[r²SCANh] defect stannite In₂HgTe₄, structure from r2SCAN with the rVV10 vdW correction: calculated least direct gap = 1.33 eV; vs experiment: band gap = 0.9 eV (defect stannite, single crystal, 300 K, direct, E perpendicular to c, electroreflectance)
[CAM-B3LYP] Ba₂BiInS₅ (barium bismuth indium sulfide) in Cmc2₁, no. 36, structure from r2SCAN with the rVV10 vdW correction: calculated least direct gap = 5.35 eV
[r²SCANh] YCsTe₃O₈ in R3̄, no. 148: calculated least direct gap = 4.66 eV
[HSEsol] CuLaOTe in P4/nmm, no. 129: calculated least direct gap = 2.14 eV; vs experiment: band gap = 2.3 eV (ZrCuSiAs type, direct)
[HSE] CrP₄ (chromium phosphide) in C2/c, no. 15: calculated least direct gap = 1.23 eV
[HSE06 with spin-orbit coupling] alpha-CsCl in Pm-3m, on the r2SCAN+rVV10 structure: calculated least direct gap = 6.58 eV; vs experiment: band gap = 8.2 eV
[revPBE] ZnMoO₄ (zinc molybdenum oxide) in P1̄, no. 2: calculated least direct gap = 3.62 eV; vs experiment: optical gap = 3.96 eV (roughly, as the cut-off of a 2 mm thickness, at an unstated temperature, by optical transmission, on a single crystal)
[G₀W₀@HSE06] SbSeI in Pnma, no. 62, structure from r2SCAN with the rVV10 vdW correction: calculated least direct gap = 2.34 eV
[r²SCAN] chalcopyrite GaCuSe₂ in I4̄2d, no. 122: calculated least direct gap = 0.56 eV; vs experiment: band gap = 1.68 eV (bulk)
[LAK] InSb₂S₄Cl in C2/m, no. 12, structure from r2SCAN with the rVV10 vdW correction: calculated least direct gap = 2.08 eV; vs experiment: band gap = 1.8 eV (UV-vis diffuse reflectance)
[r²SCANh] calciotantite (Ta₄CaO₁₁): calculated least direct gap = 5.01 eV; vs experiment: band gap = 4.4 eV (powder)
[optB88-vdW] RbSn₂Br₅ (rubidium tin bromide) in I4/mcm, no. 140: calculated least direct gap = 2.48 eV; vs experiment: optical gap = 3.08 eV (powder, 295 K, diffuse reflectance)
[r²SCAN+D3] smithsonite (ZnCO₃): calculated least direct gap = 5.35 eV
[HSE] chalcopyrite CdGeAs₂, structure from r2SCAN with the rVV10 vdW correction: calculated least direct gap = 0.52 eV; vs experiment: band gap = 0.53 eV (0 K)
[G₀W₀@r²SCAN] wurtzite GaN in P63mc, on the r2SCAN structure: calculated least direct gap = 3.52 eV; vs experiment: band gap = 3.4 eV (wurtzite, at Γ)
[HSE06 with spin-orbit coupling] BiSeI in Pnma, no. 62, structure from r2SCAN with the rVV10 vdW correction: calculated least direct gap = 1.43 eV; vs experiment: BiSeI (Pnma): smallest direct gap = 1.39 eV (film, room-temperature photoluminescence peak)
[B3LYP] zinc-blende BP, based on the r2SCAN crystal structure: calculated least direct gap = 4.85 eV; vs experiment: BP (F-43m): smallest direct gap = 4.25 eV (film, photo- and electroreflectance)
[r²SCAN0] CsHoZnTe₃ (cesium holmium zinc telluride) in Cmcm, no. 63, structure from r2SCAN with the rVV10 vdW correction (remark: 4f levels left out): calculated least direct gap = 2.99 eV; vs experiment: band gap = 2.12 eV (approximate value)
[HSE] HgCr₂Se₄ (mercury chromium selenide) in Fd3̄m, no. 227: calculated least direct gap = 0.65 eV; vs experiment: optical gap = 0.84 eV (spinel, 298 K)
[HSE06+D3] Ga₄SnS₇ (gallium tin sulfide) in Pc, no. 7: calculated least direct gap = 3.64 eV; vs experiment: band gap = 3.1 eV (monoclinic)
[HSEsol] SrMn₂As₂ (strontium manganese arsenide) in P3̄m1, no. 164: calculated least direct gap = 1.93 eV
[G₀W₀@HSE06] alpha-Zn3P2 in P42/nmc, on the r2SCAN structure: calculated least direct gap = 1.42 eV; vs experiment: band gap = 1.5 eV (300 K, direct)
[G₀W₀@PBE] bismuthinite (Bi₂S₃) in Pnma, no. 62, structure from r2SCAN with the rVV10 vdW correction: calculated least direct gap = 1.88 eV; vs experiment: Bi2S3 (Pnma): smallest direct gap = 1.7 eV (electrodeposited film)
[revPBE] galena (PbS) in Fm-3m: calculated least direct gap = 0.65 eV; vs experiment: smallest direct gap = 0.41 eV (rocksalt, 300 K)
[PBE0] CsCu₂I₃ (cesium copper iodide) in Cmcm, no. 63: calculated least direct gap = 4.16 eV
[HSE] In₂Li₂SiS₆ in Cc, no. 9: calculated least direct gap = 3.30 eV; vs experiment: band gap = 3.61 eV
[HSEsol] 1T-TiS₂: calculated least direct gap = 1.05 eV
[BEEF-vdW] Tl₆SI₄ in P4/mnc, no. 128: calculated least direct gap = 2.05 eV; vs experiment: band gap = 2.04 eV (direct)
[PBE0] RbClO₃ in R3m, no. 160: calculated least direct gap = 7.97 eV
[HISS] MoCeO₄Cl in Pc, no. 7, r2SCAN+U relaxed structure: calculated least direct gap = 3.88 eV
[PBE0] SmK₃As₂S₈ in C2/c, no. 15 (remark: 4f levels left out): calculated least direct gap = 3.80 eV; vs experiment: band gap = 2.2 eV (UV/vis/NIR spectroscopy)
[r²SCAN0] Na₂B₈O₁₃ in P2₁/c, no. 14: calculated least direct gap = 8.46 eV